Calculated properties

AlAsGa2P2 (space group P3m1)
functional: PET-OMAD-S (machine-learned potential)
remark: without LO-TO splitting
highest-frequency Γ mode without LO–TO splitting: 433 cm-1

ordered Ga0.8Al0.2Sb (space group I-4m2)
functional: PET-MAD-S 1.6 (machine-learned potential)
remark: without LO-TO splitting
highest-frequency Γ mode without LO–TO splitting: 327 cm-1

Mn2Mo (space group P63/mmc)
functional: PET-OMat-S (machine-learned potential)
remark: without LO-TO splitting
highest-frequency Γ mode without LO–TO splitting: 352 cm-1

Al2LaO6Y (space group R32), +1.2% uniaxial strain along [11-20]
functional: GGA-PBEsol
remark: without LO-TO splitting
highest-frequency Γ mode without LO–TO splitting: 743 cm-1

hexagonal-diamond Ge, -0.75% biaxial strain in the (0001) plane
functional: GGA-PBEsol
remark: without LO-TO splitting
highest-frequency Γ mode without LO–TO splitting: 295 cm-1
expt.: unstrained Ge (4-layer polytype, P63/mmc): highest zone-centre phonon 299 cm⁻¹ (powder, Raman)

rock-salt SZr (space group Fm-3m)
functional: GGA-PBEsol
remark: without LO-TO splitting
highest-frequency Γ mode without LO–TO splitting: 262 cm-1

AlInO3 (space group R32)
functional: GGA-PBEsol
remark: without LO-TO splitting
highest-frequency Γ mode without LO–TO splitting: 678 cm-1

anti-Ruddlesden-Popper OP2Sr4
functional: SevenNet-l3i5 (machine-learned potential)
remark: without LO-TO splitting
highest-frequency Γ mode without LO–TO splitting: 355 cm-1

double perovskite BiCl6Cs2Cu (space group Fm-3m)
functional: GGA-PBEsol
remark: without LO-TO splitting
highest-frequency Γ mode without LO–TO splitting: 268 cm-1

IrScSi3 (space group I4mm)
functional: SevenNet-0 (machine-learned potential)
remark: without LO-TO splitting
highest-frequency Γ mode without LO–TO splitting: 426 cm-1

Al2S3 (space group P-3m1)
functional: PBE+D3(BJ)
remark: without LO-TO splitting
highest-frequency Γ mode without LO–TO splitting: 473 cm-1

Br6PbRb2Sn (space group P4/mmm)
functional: PET-OMat-S+D3(BJ) (machine-learned potential)
remark: without LO-TO splitting
highest-frequency Γ mode without LO–TO splitting: 160 cm-1